We ran HSE06 hybrid DFT on CoPtSe4 in P2/m, monoclinic (uniaxial [010] strain of +1.5%) and found that its near-Fermi-level density of states (DOS, window half-width ≈ 0.2 eV) is 0.232 states/eV per atom.

We ran GGA-PBEsol on Ga7N2P2As3 in R3m, rhombohedral (+1.5% biaxial strain parallel to (0001), zero out-of-plane strain) (remark: without LO-TO splitting) and found that its maximum zone-center phonon frequency (no LO-TO splitting) is 569 1/cm.

We ran PBEsol+D3(BJ) on GaAl3AsSb3 in P3m1 and found that its K0 is 60 GPa.

When MgCd2HgS4 in Pm, monoclinic (uniaxial [001] strain of -1.2%) is calculated with PET-MAD-S 1.6 (machine-learned potential), the V/N is 24.8 Å^3/atom.

When WPt2Ni in I4/mmm, tetragonal is calculated with r2SCAN meta-GGA, the ρph(300 K) in the ab plane is 18.73 micro-ohm cm, the phonon resistivity ρph parallel to c at T = 300 K is 34.12 micro-ohm cm, the electron-phonon coupling constant λ is 0.371 and the electron mean free path λ (300 K) is 5.935 nm.

We ran WC on ScSi in Pnma (remark: doubtful: it includes the strain energy of another functional's geometry) and found that its ΔEf is -0.89 eV per atom.

When ordered Zr0.5Ti0.5Se2 in P2/m, monoclinic (uniaxial [010] strain of -2%) is calculated with r2SCAN+D3(BJ), the near-Fermi-level density of states (DOS, window half-width ≈ 0.2 eV) is 0.108 states/eV per atom, the total energy per atom referenced to zero strain is 3.417 meV/atom and the tension-positive uniaxial stress is -2.265 GPa.

We ran PET-OMAD-S+D3(BJ) (machine-learned potential) on ordered Mg0.4Cd0.6S in R-3m, rhombohedral (under biaxial strain of -2% in the (10-10) plane) and found that its V/N is 17.7 Å^3/atom.

When zinc-blende BP in F-43m (-2.4% biaxial strain in the (111) plane) is calculated with r2SCAN meta-GGA, the theoretical minimum direct band gap is 3.237 eV. Experiment gives BP (F-43m) a smallest direct gap of 4.25 eV (film, photo- and electroreflectance).

When MoAl2 in Cmmm (on the lattice of TaAl2) is calculated with HSE06 hybrid DFT, the near-Fermi-level density of states (DOS, window half-width ≈ 0.2 eV) is 0.573 states/eV per atom.

When Mg2ZrZn6 in P6/mmm is calculated with GGA-PBEsol, the near-Fermi-level density of states (DOS, window half-width ≈ 0.2 eV) is 0.437 states/eV per atom, the modulus of rigidity (Hill average) is 37.81 GPa, the Young's modulus (Voigt–Reuss–Hill average) is 98.07 GPa, the elastic constant C11 is 157.6 GPa, the elastic constant C12 is 57.65 GPa and the elastic constant C13 is 48.99 GPa.

We ran PET-OMat-S (machine-learned potential) on iron disilicide (FeSi2) in P4/mmm, tetragonal (under biaxial strain of -1.6% in the (001) plane) (remark: without LO-TO splitting) and found that its maximum zone-center phonon frequency (no LO-TO splitting) is 538 1/cm.